Simulation summary

Measurements on Mo (Im-3m) at ambient pressure find a volume of 15.58 Å³/atom (diffraction). Within r2SCAN+rVV10, Mo (molybdenum) (external pressure of 10 GPa) is found to have an average volume per atom of 15.1 Å^3/atom.